DFT results

Within GGA-PBEsol, the (211) surface of CeIr2 [Fd-3m] is found to have a work function φ of 4.0 eV.

Sr₇Cu₈ZnO₁₆ (strontium copper zinc oxide) [Cm] was studied in HSE, where its calculated electronic band gap equals 2.1 eV.

Within r²SCAN, PrRuSi (praseodymium ruthenium silicide) [P4/nmm] is found to have a volume of 21 A^3/atom. In experiments on it, the volume is 20.15 Å³/atom (diffraction).

Within r²SCAN, CaCu₂SnSe₄ (calcium copper tin selenide) [I4̄] is found to have a formation enthalpy of -0.7 eV per atom.

A (1 0 0) slab of Ti₆InBi intermetallic [Pm3̄] was studied in r²SCAN, where its specific surface energy equals 1.5 J m-2.

Ti₃SnO₈ (titanium tin oxide) [P2/m] was studied in DD-RSH-CAM with spin-orbit coupling, where its offset of the lowest direct gap above the band gap calculated with DD-RSH-CAM equals 0.00 eV.

Within LDA, ScRh4In3 [I4/mmm] is found to have a density of 10.60 g/cc, an energy relative to competing phases of 1 meV per atom and an electronic density of states at the Fermi level N(EF) of 0.41 per eV per atom.

CaNiIr [Imma] was studied in r²SCAN, where its volume equals 16 A^3/atom.

Within r²SCAN, from the Fermi surface, SrCu₃Sb₂ (strontium copper antimonide) [C2/m] is found to have a ⟨ħω_p⟩ of 3.18 eV.

Cr1 F1 O1 [Pmmn] was studied in r²SCAN+U+rVV10, where its bulk modulus K equals 84 GPa.

Ba2 S4 Si1 [Pnma] was studied in derived from HSE06, and from the study of self-trapping (r²SCAN+rVV10, with the carrier's self-interaction removed), with any spin-orbit correction, where its calculated band gap (including any spin-orbit correction) minus the self-trapped hole level depth equals 2.87 eV.

Within r²SCAN0, Ca6ZrO8 [Fm-3m] is found to have a calculated smallest direct gap of 6.91 eV, a density of 3.55 g/cc and an energy relative to competing phases of 16 meV per atom.

The (0001) surface of PbAs2O6 [P-31m] was studied in r²SCAN+rVV10, where its semi-local DFT electron affinity (EA) equals 2.31 eV and its ionization energy (IE) calculated with a semilocal XC functional equals 5.30 eV.

Ge1 O6 Te1 Zn1 (0001) [P312] was studied in r²SCAN, where its specific surface energy equals 0.6 J m-2.

Within r²SCAN, a (1 3 0) slab of LaRu₄B₄ (lanthanum ruthenium boride) [P4₂/n] is found to have a H₂O adsorption energy ΔE_ads in the molecular state from r2SCAN of -1.06 eV.

Within r²SCAN, MnCo [P4/nmm] is found to have a volume of 12 A^3/atom.

A (112̄0) slab of Ba₃In₂WO₉ (barium indium tungsten oxide) [P3̄m1] was studied in r²SCAN, where its specific surface energy equals 1.2 J m-2.

Within r²SCAN, Sc₁₅MnC₈ (scandium manganese carbide) [P3m1] is found to have a calculated electronic band gap of 0.0 eV.

Within r²SCAN, B2 LiAu is found to have a volume of 15 A^3/atom.

Ge1 S4 Zn2 (1 1 2) [I4̄] was studied in r²SCAN, where its specific surface energy equals 0.6 J m-2.

Within r²SCAN, a (101̄4) slab of NaAcS₂ (sodium actinium sulfide) [R3̄m] is found to have a specific surface energy of 0.4 J m-2.

Within r²SCAN, a (1 1 0) slab of NiRuCuSi (nickel ruthenium copper silicide) [F4̄3m] is found to have a H₂O adsorption energy ΔE_ads in the molecular state from r2SCAN of -0.50 eV.

KNaNdTaO5 [P4/nmm] was studied in HSE (remark: 4f levels left out), where its calculated electronic band gap equals 5.0 eV.

Within HSE, Gd₃CuO₆ (gadolinium copper oxide) [P1̄] is found to have a calculated smallest direct gap of 2.53 eV.

Y₆Cu₂Ag intermetallic [Immm] was studied in r²SCAN+rVV10, where its total magnetic moment per atom equals 0.0 μ_B/atom.

Within HSE, olivine-type NaTbGeO₄ (remark: 4f levels left out) is found to have a calculated electronic band gap of 5.5 eV.

Within r²SCAN, BaPr₂NiO₅ (barium praseodymium nickel oxide) [Immm] is found to have a particle elongation (Gibbs–Wulff construction) of 1.152, a flatness of the minimum-surface-energy crystal shape of 1.17, a fraction of the Wulff shape covered by the predominant {hkl} family of 26 %, a mean specific surface energy of the Wulff polyhedron of 0.96 J m-2, a formation energy E_f of 5 nm NPs of -2.764 eV per atom and an ECS sphericity of 0.92.

Within r²SCAN, against HSE06's band edges, indium replacing germanium in α-Ge₃N₄ is found to have an acceptor level above the VBM of 0.86 eV, a depth of the defect's deepest level from the nearer band edge of 0.86 eV, a defect luminescence band maximum of 2.21 eV and a classical energy barrier to non-radiative capture at the defect of 1.66 eV.

The (100) surface of Sc4C3 [I-43d] was studied in HSE06, as a correction to r²SCAN+rVV10, where its ionization energy (HSE06) equals 3.20 eV and its HSE06 electron affinity of the most stable surface equals 2.33 eV.

The (100) surface of Tl2PbSb [Pbcm] was studied in r²SCAN+rVV10, where its specific surface energy equals 0.4 J m-2.

Sr3Cu4Ge4 [Immm] was studied in r²SCAN, where its bulk modulus K equals 68 GPa.

Interstitial nickel in Nb₂RuB₂ (niobium ruthenium boride) [P4/mnc] was studied in r²SCAN, where its volume change on inserting one Ni atom equals 17.7 Å³ and its M_tot(host cell + one Ni atom) − M_tot(host cell) equals 0.00 μB.